Simulation summary

DFT-LDA predicts that B2 RhAl in Pm-3m has an average volume per atom of 13 Å3/atom. GW (G0W0@PBEsol) gives Na2Te in Fm-3m a calculated minimum direct energy gap of 3.420 eV. GGA-PBE predicts that gray tin (Sn) has a N(E) within ~0.2 eV of EF of 0.093 states/eV per atom. GGA-PBEsol gives AlInScN₃ in P3m1 a K0 of 213 GPa. DFT-LDA predicts that antifluorite Na₂S in Fm-3m has a calculated band gap of 2.3 eV. GGA-PBEsol predicts that AlBNAs in R3m (under 6 GPa pressure) has a lowest optical phonon frequency at Γ (imaginary shown as negative) of 147.2 1/cm. HSE06@PBE predicts that AlBNP in P3m1 ((0001) biaxial strain, ε = +0.8%) has a calculated minimum direct energy gap of 2.135 eV. r²SCAN predicts that SnAg₂Au in P3m1 has a N(E) within ~0.2 eV of EF of 0.270 states/eV per atom, a ħω_p (directional average) of 8.247 eV, a free-carrier plasma energy in the ab plane of 8.671 eV, a bare c-axis plasma frequency ωp,c of 7.327 eV, a (ρλ)_avg over directions of 9.748 10⁻¹⁶ Ω m² and a (ρλ)_ab of 8.654 10⁻¹⁶ Ω m². optB86b-vdW predicts that AlB2-type VB₂ has an average volume per atom of 8 Å3/atom. Measurements on it find a volume of 7.93 Å³/atom (295 K, diffraction). PBE+SOC gives AlB2-type YB2 in P6/mmm an average volume per atom of 12 Å3/atom. Measurements on YB2 (P6/mmm) find a volume of 12.12 Å³/atom (diffraction). GGA-PBE gives hcp Ag in P6₃/mmc (uniaxially strained by +1% along [1-100]) a N(E) within ~0.2 eV of EF of 0.288 states/eV per atom and a ⟨vF⟩ of 12.96 10⁵ m/s. PET-OMAD-S (machine-learned potential) gives Al₂GaPN₂ in P3m1 a formation energy from the elements of -0.6 eV/atom. PBE+D3 predicts that K3LiBr4 in Pm-3m has a K0 of 17 GPa. PBE0@PBE gives antifluorite Na₂Se ((111) biaxial strain, ε = +0.5%) a calculated minimum direct energy gap of 3.612 eV. GGA-PBEsol gives calcite CaCO₃ in R-3c a lowest optical phonon frequency at Γ (imaginary shown as negative) of 96.24 1/cm. EAM (force field) gives L12 ZrAl3 in Pm-3m an average volume per atom of 18 Å3/atom. Experimentally, ZrAl3 (I4/mmm) has a volume of 17.28 Å³/atom (diffraction). GGA-PBEsol predicts that Nb2AlC MAX phase in P63/mmc has an average volume per atom of 14 Å3/atom. r²SCAN predicts that Ag₃LaB₂ in P6/mmm has a formation energy from the elements of 0.4 eV/atom. SevenNet-0 (machine-learned potential) gives wurtzite InN in P6₃mc an average volume per atom of 16 Å3/atom. Measurements on it find a volume of 15.39 Å³/atom (diffraction). GGA-PBEsol gives Ba₂Cl₃F in Pn-3m an electron effective mass of 0.47 mₑ. r²SCAN predicts that Ti2TaNbC4 in P4/mmm has an elastic constant C33 of 653.2 GPa, an elastic constant C44 of 203.0 GPa, a Poisson's ratio (Hill) of 0.200, an aggregate compressional wave velocity VP of 8.558 km s⁻¹, a speed of sound (shear waves, polycrystal) of 5.242 km s⁻¹ and a Debye temperature from elastic constants of 782.0 K. PET-MAD-S 1.6 (machine-learned potential) gives ordered Ga₀.₅Al₀.₅N in R3m (under 3 GPa pressure) a mean phonon thermal conductivity κph at a temperature of 300 K of 165.3 W/m·K, a lattice thermal conductivity κ⊥ (normal to c) at 300 K of 183.2 W/m·K, a lattice thermal conductivity parallel to c (300 K) of 129.5 W/m·K and an isotopically pure lattice thermal conductivity κ_pure at 300 K, averaged over x, y and z of 180.7 W/m·K. LAK gives normal spinel Al₂MgO₄ (uniaxially strained by -2% along [001]) (remark: doubtful) a harmonic average of the effective mass of holes over crystal directions of 3.724 mₑ. SevenNet-0 (machine-learned potential) predicts that ZrNb₃N₄ in P-6m2 has an average volume per atom of 11 Å3/atom.